First-principles data

According to DFT (PBE), Cd2HgZnTe4 [P3m1] (remark: without LO-TO splitting) has a highest-frequency Γ mode without LO–TO splitting of 172 cm-1.
At the DFT (r2SCAN) level, rhombohedral InAlPAs [R3m, #160] (biaxially strained by -0.5% in the (0001) plane) shows a computed minimum direct band gap of 1.331 eV.
According to DFT (PBEsol), monoclinic GaAlN2 [Cm, #8] (uniaxially strained by +1% along [010]) has an atomic volume of 11.0 Å³ per atom.
Measurements on unstrained MnCr2O4 (Fd-3m) find a band gap of 2.5 eV (single crystal, 10 K, optical conductivity onset from reflectivity). At the DFT (r2SCAN) level, tetragonal manganese chromite (MnCr2O4) [I41md, #109] (biaxially strained by +3% in the (100) plane) shows a computed minimum direct band gap of 2.102 eV.
According to LAK, CuAl4 [I4/mmm] has a density of states within about 0.2 eV of the Fermi energy of 0.314 states/eV per atom.
According to DFT (PBE), tetragonal Ga2AlSbAs2 [I-4m2, #119] (remark: doubtful: the gap is so narrow that the bands may be crossed or inverted) has a computed electronic band gap of 0.13 eV.
At the vdW-DF-cx level, B2 NbRu shows a density of states within about 0.2 eV of the Fermi energy of 1.553 states/eV per atom and a mean magnitude of the group velocity on the Fermi surface of 3.164 10⁵ m/s.
At the PET-OMat-S (machine-learned potential) level, tetragonal TaCo7 [P4/mmm, #123] shows an atomic volume of 11.5 Å³ per atom.
Experiment gives GeO2 (P41212) a = 4.99, c = 7.06 Å (α-cristobalite type). Experiment gives GeO2 (α) a density of 6.239 g/cm³. At the DFT (PBE) level, alpha-cristobalite germanium oxide shows a ρ_calc of 3.684 g/cm³, a mean nearest-neighbour distance of 1.765 Å, an a-axis lattice constant of 5.085 Å, a lattice constant c of 7.295 Å and a shortest interatomic distance involving Ge of 1.765 Å.
According to SevenNet-l3i5+D3(BJ) (machine-learned potential), orthorhombic Cd3Se2Te [Cmc21, #36] (biaxially strained by -2% in the (010) plane) has an atomic volume of 30.0 Å³ per atom.
According to vdW-DF-cx, PHF2 [P212121] (-1.5% biaxial strain in the (001) plane) has a computed minimum direct band gap of 2.732 eV.
According to PET-OMAD-S+D3(BJ) (machine-learned potential), monoclinic InGa3Al2N6 [Cm, #8] (uniaxially strained by +1% along [010]) has an atomic volume of 11.6 Å³ per atom.
At the DFT (r2SCAN) level, SnSiO4 [F-43m] shows an atomic volume of 22.3 Å³ per atom.
According to DFT (PBEsol), a 2D sheet of SnLaSbTe4 (remark: doubtful) has a conduction band minimum below the vacuum level of 5.31 eV.
According to DFT (PBE), tetragonal Mn3Co [P4/mmm, #123] (biaxially strained by +3% in the (001) plane) (remark: doubtful) has an atomic volume of 12.1 Å³ per atom.
In the lab, Gd2O2Te (I4/mmm) shows a volume of 19.67 Å³/atom (diffraction). According to MACE-MPA-0+D3(BJ) (machine-learned potential), tetragonal gadolinium oxytelluride (Gd2O2Te) [I4/mmm, #139] has an atomic volume of 19.3 Å³ per atom.